Computed values

As measured, YAlO3 (P63/mmc) has a volume of 12.34 Å³/atom (diffraction). When YAlO3 (R32, rhombohedral) is calculated with DFT (PBE), the volume is 11.6 Å³ per atom.
When Ga3Al3AsP5 (P1, triclinic) (at 2 GPa) is calculated with DFT (PBE), the volume is 20.8 Å³ per atom.
We ran MACE-MPA-0+D3(BJ) (machine-learned potential) on HfPtS4 (P2/m) (-0.8% uniaxial strain along [001]) and found that its volume is 19.8 Å³ per atom.
We ran PBE+U on Eu2Pt5Pd2In16 (Cmmm) and found that its volume is 23.0 Å³ per atom.
When Al2PSb (R3m, rhombohedral) is calculated with r2SCAN meta-GGA, the volume is 24.7 Å³ per atom.
As measured, SiO2 (P3221) has a volume of 12.55 Å³/atom (diffraction). When SiO2 (Cmcm, orthorhombic) is calculated with PET-OMAD-S (machine-learned potential), the volume is 18.9 Å³ per atom.
Measurements on AgInO2 (R-3m) find a volume of 14.63 Å³/atom (diffraction). We ran DFT (PBEsol) on 3R-AgInO2 and found that its volume is 14.6 Å³ per atom.
When CaLaNi2O6 (Fm-3m, cubic) is calculated with DFT (PBEsol), the volume is 10.5 Å³ per atom.
We ran AM05 on Sn2CGe (P3m1, trigonal) (+2% uniaxial strain along [0001]) and found that its volume is 22.6 Å³ per atom.
We ran r2SCAN meta-GGA on NaLiSiH6 (F-43m) (+1% uniaxial strain along [111]) and found that its volume is 9.5 Å³ per atom.
When Hg4Sb (R-3m, rhombohedral) (at 4.5 GPa) is calculated with DFT (PBEsol), the volume is 22.4 Å³ per atom.
When Ba3AsPO8 (R3m) is calculated with DFT (PBE), the volume is 15.8 Å³ per atom.
We ran DFT (PBEsol) on KCeCo2O6 (P4/mmm, tetragonal) and found that its volume is 10.5 Å³ per atom.
When L10 FePd (P4/mmm) (at 10 GPa) is calculated with AM05, the volume is 12.5 Å³ per atom.
When MgTe (P63mc) is calculated with PET-MAD-S 1.6 (machine-learned potential), the volume is 33.8 Å³ per atom.
We ran SevenNet-l3i5 (machine-learned potential) on Li2InCl5 (I4/m) and found that its volume is 23.7 Å³ per atom.
We ran SevenNet-l3i5 (machine-learned potential) on InAlPSb (Pmm2) and found that its volume is 28.1 Å³ per atom.
We ran DFT (PBE) on MnIr2Au (Pmm2, orthorhombic) (remark: not the ground state) and found that its volume is 15.2 Å³ per atom.
We ran DFT (PBE) on Al8C3Sn3 (C2/m, monoclinic) (at 2.5 GPa) and found that its volume is 17.4 Å³ per atom.
In the lab, Au (Fm-3m) shows a volume of 16.88 Å³/atom (293 K, diffraction). When Au is calculated with DFT (PBE), the volume is 17.9 Å³ per atom.
We ran DFT-LDA on PbSnSSe (Pmm2, orthorhombic) (-1.5% biaxial strain in the (001) plane) and found that its volume is 25.0 Å³ per atom.
When chalcopyrite MgSiAs2 (I-42d, tetragonal) is calculated with DFT-LDA, the volume is 22.9 Å³ per atom.
We ran GFN1-xTB (tight binding) on Ga3ScO6 (R32, rhombohedral) and found that its volume is 10.1 Å³ per atom.
We ran SevenNet-0 (machine-learned potential) on Sn2TiSiO8 (Cmm2, orthorhombic) and found that its volume is 10.9 Å³ per atom.
When NaBr (Fm-3m) is measured, the volume is 26.64 Å³/atom (diffraction). When rock-salt NaBr (Fm-3m) is calculated with DFT (PBE), the volume is 27.5 Å³ per atom.
We ran DFT (PBEsol) on SnZr2GeO8 (P-4m2, tetragonal) and found that its volume is 11.0 Å³ per atom.
When cubic K2SnBr6 (-0.8% biaxial strain in the (001) plane) is calculated with DFT (PBEsol), the volume is 32.1 Å³ per atom.
We ran PET-OMAD-S (machine-learned potential) on ZnMg (P4/mmm, tetragonal) (remark: doubtful) and found that its volume is 17.2 Å³ per atom.
When Hf2GeSiO8 (I-4, tetragonal) (+0.8% biaxial strain in the (001) plane) is calculated with SevenNet-l3i5 (machine-learned potential), the volume is 10.3 Å³ per atom.
We ran PET-OMAD-S (machine-learned potential) on BeLa3PS4 (P-43m, cubic) and found that its volume is 24.9 Å³ per atom.
In the lab, AsS (P21/c) shows a volume of 24.99 Å³/atom (293 K, diffraction). We ran r²SCAN+D3(BJ) on realgar (AsS) (P21/c, monoclinic) and found that its volume is 24.9 Å³ per atom.
We ran MACE-MPA-0 (machine-learned potential) on PbNdZnTaO6 (F-43m, cubic) (at 10 GPa) and found that its volume is 12.5 Å³ per atom.